Simulation summary

As measured, AgInSe2 (I-42d) has a = 6.09, c = 11.69 Å (experiment). At the DFT (r2SCAN) level, chalcopyrite AgInSe2 (#122) shows a lattice parameter a of 6.151 Å and a c-axis length of 11.87 Å. At the DFT (LDA) level, the point defect Ru_{Ga} in chalcopyrite AgGaSe2 (#122) (1 in 10) (remark: doubtful) shows a net spin magnetic moment per cell of 0.278 Bohr magnetons and a largest local spin magnetic moment μ_spin of 0.135 Bohr magnetons. At the hybrid DFT (HSE06) level, a (100)-oriented ordered Mg0.4Cd0.2Zn0.4Se surface (#119) (6.2 Å film) shows a theoretical E_g of 2.7 eV. At the optB88-vdW level, the point defect V_{Mg}^{0} (11-fold site) in Mg4Au2Sn intermetallic (#166) (28-atom cell, from the pure elements) (remark: doubtful: it includes the strain energy of another functional's geometry) shows an E_form of 0.7 eV. At the DFT (r2SCAN) level, Rb5SrK2Zn4Ge4 (#1) (close pair) shows a largest local spin magnetic moment μ_spin of 0.000 Bohr magnetons. At the DFT-PBEsol level, the (11-20) surface of chromium molybdenum vanadium nitride (Cr2MoVN4) (#187) (5.5 Å film) shows a work function Φ of 4.2 eV. According to DFT-PBEsol, the point defect Ca_{Sr} in LiSrBi intermetallic (#62) (1 in 8) has a substitution energy of 0.1 eV. In the lab, Ba2BiTaO6 (R-3) shows a band gap of 3.2 eV (film, 40 nm, optical absorption). According to hybrid DFT (HSE06), rhombohedral double perovskite Ba2BiTaO6 has a theoretical width of the largest electronic gap close to E_F of 3.613 eV and a theoretical HOMO-LUMO gap of 3.613 eV. At the r2SCAN+rVV10 level, a (110)-oriented TaSi2C3 surface (#36) (14.8 Å film) shows a density of electronic states g(E) within roughly 0.2 eV on either side of the Fermi level of 0.302 states/eV per atom. According to PET-OMat-S (machine-learned potential), manganese silicide (Mn3Si2) (#166) has a Voigt–Reuss–Hill shear modulus of 81.11 GPa, an aggregate Young's modulus Y (VRH) of 204.3 GPa, an elastic stiffness coefficient c11 of 297.9 GPa, an elastic stiffness coefficient c12 of 124.5 GPa, an elastic stiffness coefficient c13 of 46.63 GPa and an elastic stiffness coefficient c33 of 259.2 GPa. According to HSEsol, the (100) surface of Ba2Sc2Sb2P (I4/mmm) (12.3 Å film) has a theoretical E_g of 0.0 eV. At the hybrid DFT (HSE06) level, the point defect Au_{Ru} (site 2 of 2) in 6H-BaRuO3 (1 in 6) (remark: doubtful: it includes the strain energy of another functional's geometry) shows a substitution energy of 3.8 eV.